First-principles data

HSE06@PBE gives the (010) face of monoclinic zirconium dioxide (P21/c) (10.5 Å slab) an ionization energy of 4.83 eV.
DFT-PBE gives a neutral missing Ga atom (v_{Ga}) in GaSc3C (Pm-3m) (supercell of 35 atoms) an average outward breathing displacement of the defect's nearest neighbours of 0.085 Å and a maximum atomic displacement in the host lattice of 0.100 Å.
DFT-PBEsol predicts that the (11-20) surface of Cd2HgSeTe2 (P3m1) (9.0 Å film) has a surface energy of 0.22 J/m^2.
DFT-r2SCAN gives the (110) surface of MgTaN2 (P4/mmm) (6.5 Å film) a surface energy of 1.37 J/m^2.
rSCAN predicts that a sheet of antimony sulfide (biaxially strained in-plane by -0.5%) has an ionization energy of 5.96 eV.
MACE-MPA-0 (machine-learned potential) predicts that the (010) surface of MgBe3O4 (Cm) (7.1 Å film) has a surface energy of 0.90 J/m^2.
GFN1-xTB (tight binding) gives Bi substituting for Ge in simple cubic Ge (Pm-3m) (1 in 32) an electronic DOS in a window of about ±0.4 eV centered on the Fermi energy of 0.493 states/eV per atom.
vdW-DF-cx gives Ge-site Al (Al_{Ge}) (site 2 of 5) in ordered Si0.125Ge0.875 (Amm2) (on 1 of 28 sublattice sites) (remark: doubtful: it includes the strain energy of another functional's geometry) a substitution energy of 0.23 eV.
HSE06@PBE gives the (010) face of AlIn2N3 (Imm2) (20.3 Å slab) a calculated Eg (direct) of 1.603 eV.
DFT-PBE predicts that the (010) face of Sn2CuPd (Pnnm) (10.6 Å slab) has an electron work function of 4.27 eV.
DFT (LDA) predicts that the (11-20) face of Al2AsBi (R3m) (4.2 Å slab) has a conduction band minimum below the vacuum level of 3.81 eV.
DFT-PBEsol predicts that O3-type sodium chromium disulfide has a maximum spin magnetic moment on a single atom of 2.726 μB. In the lab, NaCrS2 (R-3m) shows an ordered moment of 3 μB (O3-type layered, rhombohedral, for Cr, quoted experimental value).
DFT-PBEsol predicts that a neutral missing N atom (v_{N}) (site 3 of 4) in Nb3Zr2CN4 (Cm) (supercell of 30 atoms) has an electronic DOS in a window of about ±0.4 eV centered on the Fermi energy of 0.353 states/eV per atom.
DFT-r2SCAN gives a (10-10) film of CdSe (about 11 Å thick, with Te for the outermost Se) an ionization energy of 5.21 eV.
DFT-PBE predicts that the (11-20) face of chromium nitride (P-6m2) (7.9 Å slab) (remark: doubtful: it includes the strain energy of another functional's geometry) has a surface energy of 2.57 J/m^2.
DFT-HSE06 gives the (11-20) face of ordered PbS0.5Se0.5 (R-3m) (4.3 Å slab) a conduction band minimum below the vacuum level of 2.97 eV.
DFT-PBE gives the (010) face of GeSi5 (Imm2) (slab thickness 17.4 Å, H-passivated) a calculated Eg (direct) of 0.898 eV.
DFT-PBE gives GaMn2Si (Pmn21) (remark: doubtful) an electronic DOS in a window of about ±0.2 eV centered on the Fermi energy of 0.760 states/eV per atom.
DFT-PBEsol gives MgSrSe2 (P4/mmm) an atomic volume of 25.7 Å³/atom.
DFT-PBEsol predicts that V2STe2 (P-6m2) has an electronic DOS in a window of about ±0.2 eV centered on the Fermi energy of 0.480 states/eV per atom, a spin polarization near the Fermi level of -51.00 % and a maximum spin magnetic moment on a single atom of 1.040 μB.
PBEsol+D3 predicts that the (11-20) face of AlGaNAs (P3m1) (5.3 Å slab) has a conduction band minimum below the vacuum level of 4.61 eV.
DFT-PBEsol predicts that Ru2N (R-3m) has a cell length a of 2.720 Å, a cell parameter along the c axis of 15.16 Å, a ρ_calc of 11.08 g/cc, an average nearest-neighbour interatomic distance of 2.116 Å and a minimum nearest-neighbour distance of 2.116 Å.
DFT-r2SCAN gives Sn substituting for Nb in HfTaNbC3 (I4mm) (1 in 5) a cell length a of 3.215 Å, a cell parameter along the c axis of 13.59 Å, a mean dopant–neighbour distance over the 6 closest atoms of 2.295 Å and a per-atom volume change ΔV/V0 of 1.188 %.
DFT-r2SCAN predicts that the (100) face of Al5Ga (C2/m) (18.1 Å slab) has an electron work function of 4.31 eV.